Within TASK, Ni5AlSe2 (I4/mmm) (+2.25% biaxial strain in the (001) plane, other dimensions held) is found to have a reflectance at 589 nm of 55.19 %, a refractive index at 589 nm of 2.583, an extinction coefficient at 589 nm of 3.197, a refractive index at 193 nm of 1.854 and an extinction coefficient at 193 nm of 1.377.
Within BEEF-vdW, MnNi5Ga4 (P4/mmm) is found to have a magnetic moment of 0.43 μB/atom.
Hf2WNi4Ge4 (Immm) was studied in HSE, where its theoretical band gap equals 0.00 eV.
Zn2NF (I41/amd) was studied in r2SCANh, where its theoretical band gap equals 1.44 eV. Experiment gives Zn2NF (phase not stated) a band gap of 2.8 eV.
Sb (Im-3m) (under 2 GPa pressure) was studied in GGA-PBEsol, where its volume equals 25.2 Å³/atom. When Sb (R-3m) at ambient pressure is measured, the volume is 30.14 Å³/atom (diffraction).
SrCu2GeS4 (I-42m) was studied in HSE, where its theoretical band gap equals 2.11 eV. As measured, SrCu2GeS4 (trigonal) has a band gap of 2.8 eV.
Within r²SCAN, Ti5Al (P-62m) is found to have a density of states within about 0.2 eV of the Fermi level of 0.794 states/eV per atom.
Mg2SiO4 (P-3m1) (-0.8% biaxial strain parallel to (0001)) was studied in HSE, where its theoretical band gap equals 6.75 eV. Experiment gives unstrained Mg2SiO4 (forsterite, Pnma) a band gap of 8.7 eV (300 K, normal-incidence specular reflectance).
Mo12Al3Ir (Fm-3) was studied in SevenNet-0 (machine-learned potential), where its volume equals 15.5 Å³/atom.
SiBi4Te7 (P-3m1) (+1.5% biaxial strain parallel to (0001), zero out-of-plane strain) was studied in r2SCAN+rVV10, where its mean distance to the nearest neighbour equals 3.067 Å, its shortest distance from Bi to its first shell of neighbours equals 3.071 Å and its longest distance from Bi to its first shell of neighbours equals 3.291 Å.
TiCuAl2 (P4/mmm) (lattice fixed to that of TiPtAl2) was studied in GGA-PBEsol, where its bulk modulus equals 102 GPa.
Ru3Pt (Imm2) was studied in r²SCAN, where its longest distance from Ru to its first shell of neighbours equals 2.735 Å.
Within SCAN+rVV10, ordered In0.25Al0.75As0.25Sb0.75 (P3m1) is found to have a formation energy of -0.22 eV/atom.
Within HSE06+D3(BJ), TiPt3S3Se5 (P3m1) is found to have a volume of 19.0 Å³/atom.
MgY2Cu2 (P4/mbm) was studied in r2SCAN-L, where its density of states within about 0.2 eV of the Fermi level equals 1.049 states/eV per atom.
Within rVV10, C4H16B5NO11 (P1) (-0.75% biaxial strain parallel to (001)) (remark: doubtful: the cell isn't fully relaxed) is found to have a hole mass (harmonic mean over directions) of 7.639 m_e, an energy relative to the unstrained cell of 0.123 meV/atom and a mean in-plane stress, positive in tension of -0.216 GPa.
MnFe3Co2Ni2 (Amm2) was studied in PBEsol+DMFT, where its largest lasting moment of a d shell in the paramagnet equals 1.821 μB and its largest instantaneous moment of a d shell equals 2.640 μB.
CsRbPtCl4Br2 (I-4m2) was studied in GGA-PBEsol (remark: doubtful), where its hole mass (harmonic mean over directions) equals 2.510 m_e.
Within GGA-PBEsol, LaPtSbO6 (P312) (-2.4% biaxial strain parallel to (10-10)) is found to have a volume of 13.5 Å³/atom.
Ba2AgNiSb2 (P-6m2) was studied in HSE, where its density of states within about 0.2 eV of the Fermi level equals 0.217 states/eV per atom and its largest spin moment on one atom equals 0.031 μB.
Within GGA-PBEsol, Ag2Al (C2/c) is found to have a formation energy of -0.12 eV/atom.
Within mTASK, C2H6Zn (P21/c) (under 4 GPa pressure) is found to have a theoretical band gap of 5.92 eV.
Sr2CaGa2P4 (P1) (+1.5% strain applied along the [100] axis) was studied in HSE, where its theoretical smallest direct gap equals 1.937 eV.
LuCuAl4Ge2 (R-3m) was studied in PET-OMat-S (machine-learned potential), where its volume equals 18.7 Å³/atom.
Within HSE, Ca2ZnSi (Fm-3m) is found to have a theoretical band gap of 0.00 eV.
Within SevenNet-l3i5 (machine-learned potential), Mn2Mo (C2/m) is found to have a shear modulus (Hill average) of 50.22 GPa, a Young's modulus (Hill average) of 137.1 GPa, a Poisson's ratio (Hill average) of 0.365, a longitudinal speed of sound in a polycrystal of 5.112 km/s, a transverse speed of sound in a polycrystal of 2.356 km/s and an elastic Debye temperature of 339.7 K.
Cu2SnSe2Te (Imm2) was studied in MACE-MPA-0 (machine-learned potential) (remark: without LO-TO splitting), where its highest zone-center phonon equals 202 cm-1.
Within MS1, Ca2CrO4 (I4/mmm) (no spin) is found to have a volume of 11.7 Å³/atom.
Within HSE, CsICl6 (R-3) is found to have a density of 2.881 g/cm³, a mean distance to the nearest neighbour of 2.624 Å, a lattice constant a of 10.16 Å, a lattice constant c of 9.145 Å and a mean distance from the Cl site to its first shell of neighbours of 2.469 Å.
RhPtCuAl6 (P4mm) was studied in rSCAN (remark: doubtful: it includes the strain energy of another functional's geometry), where its formation energy equals -0.48 eV/atom.
Within PET-OMAD-S+D3(BJ) (machine-learned potential), CO2 (R-3c) (under 1 GPa pressure) is found to have a volume of 13.1 Å³/atom. In experiments on CO2 (Pa-3) at ambient pressure, the volume is 14.82 Å³/atom (150 K, diffraction).
Within r2SCAN+SOC, Nb2GaAl3 (R-3m) (remark: doubtful) is found to have a density of states within about 0.2 eV of the Fermi level of 0.567 states/eV per atom.